DFT (PBE) gives Ti4MoWNi2Si8 (Cm) a theoretical band gap of 0.00 eV.
DFT (r2SCAN) gives the (10-10) facet of tungsten aluminum nitride W2AlN (P63/mmc) (film thickness 7.4 Å) a theoretical band gap of 0.00 eV.
DFT (r2SCAN) predicts that CsAsF6 (R-3) has a theoretical band gap of 6.58 eV.
DFT (PBEsol) predicts that the (100) facet of niobium arsenide NbAs2 (C2/m) (film thickness 12.1 Å) has a theoretical band gap of 0.00 eV. As measured, bulk NbAs2 (C2/m) has a band gap of 0 eV (a metal, no gap).
HSE06@PBE predicts that a nanosheet of WSSe (R3m) (3-layer) has a theoretical band gap of 0.99 eV. As measured, WSSe (R3m) has an optical gap of 1.77 eV (film, 1 layer, 295 K, micro-photoluminescence peak).
DFT (PBEsol) predicts that the scandium nickel silicide ScNi2Si2 (I4/mmm) has a theoretical band gap of 0.00 eV.
DFT (r2SCAN) gives the (001) facet of galena (PbS) (film thickness 11.9 Å) a theoretical band gap of 1.76 eV. Experiment gives bulk PbS (Fm-3m) a band gap of 0.41 eV (direct).
DFT (PBEsol) gives the Co-Ag-Pd compound Co2AgPd (P2/m) a theoretical band gap of 0.00 eV.